Calculated properties

Compound  Space group  Case  Theory  Remark  Result  experiment
Ni2CuIn5  Imm2  -  r²SCAN+rVV10  -  volume 19 Å³/atom  -
CdZn4SeTe4  Imm2  -  PBEsol  -  formation energy -0.4 eV/atom  -
RePd5  Cmmm  -1.2% biaxial strain in the (001) plane  r2SCAN  -  longest distance from Pd to its first shell of neighbours 2.848 Å; strain normal to the (001) plane 1.351 %  -
MnCo2Pt5  Cmmm  -  LDA  -  density of states within about 0.2 eV of the Fermi level 1.199 states/eV per atom; spin polarisation near the Fermi level -4.54 %; largest spin moment on one atom 3.220 μB  -
PtRe2Se2Te4  P-6m2  -  mBEEF  doubtful: it includes the strain energy of another functional's geometry  formation energy 0.2 eV/atom  -
Pt4Te  P-421c  -  r2SCAN  doubtful  density 17.31 g/cm³  -
AgAlTe2  Fdd2  -  r2SCAN  -  volume 31 Å³/atom  AgAlTe2 (I-42d): volume 29.31 Å³/atom (diffraction)
Al4SnGeTe2  I-4  +1.2% uniaxial strain along [110]  MACE-MPA-0 (machine-learned potential)  -  energy relative to the unstrained cell 0.717 meV/atom; uniaxial stress, positive in tension 0.659 GPa  -
HgTl2PbBr4  C2/m  -  r2SCAN  -  formation energy -1.0 eV/atom  -
Cs2ReF6  P-3m1  -0.75% biaxial strain in the (0001) plane  PBEsol  -  volume 18 Å³/atom  -
TaCo3  P63/mmc  -  SG4  -  volume 12 Å³/atom  TaCo3 (Pm-3m): volume 12.36 Å³/atom (diffraction)
A15 Mo3Ge  -  at 1.5 GPa  LDA  -  volume 15 Å³/atom  -
Co3Si  Fm-3m  -  MACE-MPA-0 (machine-learned potential)  -  volume 11 Å³/atom  -
IrSe2  Pa-3  -  HSE12+SOC  -  volume 18 Å³/atom  IrSe2 (Pnma): volume 19.35 Å³/atom (diffraction)
LiTaRuSi  F-43m  -  PBEsol  -  hole mass (harmonic mean over directions) 0.610 m_e; shear modulus (Hill average) 98.58 GPa; Young's modulus (Hill average) 254.3 GPa; elastic constant C11 281.1 GPa; elastic constant C12 162.4 GPa  -
Ag3AuSb4Te4  P-1  P-1 order with 33% unlike pairs  PET-OMat-S (machine-learned potential)  -  volume 29 Å³/atom  -